Q: What does r2SCAN+U+rVV10 give for tetragonal Cs3MnCl5 (I4/mcm, tetragonal)?
A: The energy above hull (E_hull) is 18 meV/atom and the density is 3.44 g/cm3.
When Cs3MnCl5 (I4/mcm) is measured, the density is 3.35 g/cm³ (Cs3CoCl5 type, directly measured).

Task: estimate the DFT-r2SCAN result for Sr2CuTeO6 (I4/m).
Answer: maximum spin moment within an atomic sphere 0.68 μ_B
Experiment gives Sr2CuTeO6 (I4/m) an ordered moment of 0.69 μB (for Cu, at 1.5 K, by neutron diffraction).

Q: What does DFT-HSE06 give for C13H7F4N (Pc)?
A: The theoretical minimum direct energy gap is 3.15 eV and the theoretical band-gap energy (incl. SOC) is 3.09 eV.

Task: estimate the DFT-r2SCAN result for orthorhombic Hf5Rh6Au (Immm, orthorhombic).
Answer: avg. Im ε_inter for λ from 800 to 2500 nm 29

Q: What does DFT-r2SCAN give for tetragonal LaYIn6 (P4/mmm, tetragonal)?
A: The theoretical band-gap energy is 0.00 eV.

Task: estimate the DFT-r2SCAN result for Ba2PdSn3 (Fmmm).
Answer: plasma energy ħω_p 2.45 eV, r.m.s. Fermi speed 3.77 ×10⁵ m/s, interconnect figure of merit ρλ 34.7 ×10⁻¹⁶ Ω m², smallest principal plasma frequency 1.45 eV, largest principal plasma frequency 2.89 eV and product of resistivity and electron mean free path along the most favourable axis 26.0 ×10⁻¹⁶ Ω m²

Q: What does r2SCAN+rVV10 give for Y2ZnTe (Cmcm)?
A: The DOS at E_F is 0.63 per eV per atom.

Task: estimate the DFT-r2SCAN result for monoclinic Fe2Pd8Bi (C2/m, monoclinic).
Answer: C11 220 GPa, C12 141 GPa, C13 112 GPa, C22 199 GPa, C23 132 GPa and C33 216 GPa

Task: estimate the r2SCAN+rVV10 result for monoclinic CaSbCl6 (C2/m, monoclinic).
Answer: average electron effective mass 6.80 m₀

Task: estimate the DFT-r2SCAN result for LaPd2F11 (I4/mcm).
Answer: C11 115 GPa, C12 74.6 GPa, C13 55.9 GPa, C33 99.0 GPa, C44 41.1 GPa and C66 47.4 GPa

Task: estimate the DFT-r2SCAN result for orthorhombic ScCoAl3 (Pnma, orthorhombic).
Answer: E_f -0.47 eV/atom

Q: What does r2SCAN+U give for NiCo(PO4)2 (P21/m)?
A: The electron DOS effective mass is 4.3 m₀, the 300 K effective density of conduction-band states N_C is 2.2e+20 per cm³, the energy distance to the next-lowest conduction band with the same spin orientation is 0.00 eV, the effective mass of holes is 12 m₀, the m_h* (DOS) is 12 m₀ and the effective valence band density of states (300 K) is 1e+21 per cm³.